Calculated properties

Within r²SCAN, BaMg2As2O8 in R-3 (at 1.5 GPa) (remark: without LO-TO splitting) is found to have an ω_max(Γ) of 915 cm⁻¹.
Within PET-OMat-S (machine-learned potential), BGa3Ti2 in Imm2, orthorhombic is found to have a highest Gamma-point phonon wavenumber of the calculated cell of 592.6 cm⁻¹.
Pt7Zr in Fm-3m, cubic was studied in TM, where its density of states N(E) averaged over approximately EF ± 0.2 eV equals 0.981 states/eV per atom.
AgCaCoH6 in F-43m, cubic was studied in LDA, where its ΔEf equals -0.42 eV/atom.
Within HSE06, Al3Ni in C2/m, monoclinic (+2% uniaxial strain along [100]) (remark: doubtful: it relaxed to a cell whose proportions differ from the given one's by over 8%) is found to have an atomic volume of 14.1 Å3/atom.
Within vdW-DF3-opt2, HfMoNiTi in P4mm, tetragonal is found to have an atomic volume of 15.6 Å3/atom.
wurtzite SZn in P63mc, hexagonal was studied in GLLB-SC, where its theoretical Eg equals 3.73 eV. In the lab, SZn (P63mc) shows a band gap of 3.91 eV (2H, 2 K, gap at Gamma).
InAlP2 in P-4m2 was studied in HSE06, where its theoretical Eg equals 2.13 eV. Experimentally, Al0.5In0.5P (alloy, F-43m) has a smallest direct gap of 2.69 eV (film, 5 K).